Simulation summary

crystal, symmetry, case, functional, volume [Å³ per atom], lab value
tetragonal LaNi2GaGe, P4/nmm, nonmagnetic calculation, r2SCAN, 17.2, -
tetragonal Rb3Mg2H7, I4/mmm, -, r2SCAN, 15.8, -
antiperovskite Nd3SnN, Pm-3m, -, r2SCAN, 25.0, -
SrLaZnRuO6, Pc, -, r2SCAN+rVV10, 12.2, -
monoclinic Ni2MnTe3, P2_1/m, -, r2SCAN, 23.4, -
MgSb2Te4, R-3m, -, r2SCAN+rVV10, 31.2, -
triclinic BGGS, P1, -, HSE06, 23.9, -
KBiW2O8, C2/c, -, r2SCAN, 13.8, -
tetragonal Ga2IrO6, P4_2/mnm, -, r2SCAN, 10.2, -
karrooite (MgTi2O5), Cmcm, -, r2SCAN+U, 11.4, volume = 11.37 Å³/atom (diffraction)
LiCo5S8, F-43m, -, r2SCAN, 15.3, -
tetragonal Mg2SnGeN4, I-42m, -, r2SCAN, 12.7, -
CaRu2B2, Fddd, no spin, r2SCAN, 14.5, -
cubic Zn3BeTe4, P-43m, -, r2SCAN, 27.0, -
monoclinic TiVS3, P2_1/m, -, r2SCAN, 17.6, -
triclinic Ca3Mn3N5, P-1, -, r2SCAN, 13.4, -
tetragonal Tc2FeB2, P4/mbm, -, r2SCAN, 10.1, -
TlSe-type In0.5Ga0.5Se, I4/mcm, -, r2SCAN, 26.1, -
orthorhombic nickel tellurite, Pnma, -, HSEsol, 11.2, -
tetragonal Ba4Nb3O10, I4/mmm, -, r2SCAN, 14.8, -
ilmenite-type NiMnO3, -, -, r2SCAN+U, 9.5, -
AgBr2Cl, Cm, -, r2SCAN, 27.8, -
hexagonal Hf2Mn3Ge, P6_3/mmc, -, r2SCAN, 16.1, -
rhombohedral RbBaI3, R-3, -, r2SCAN, 56.1, -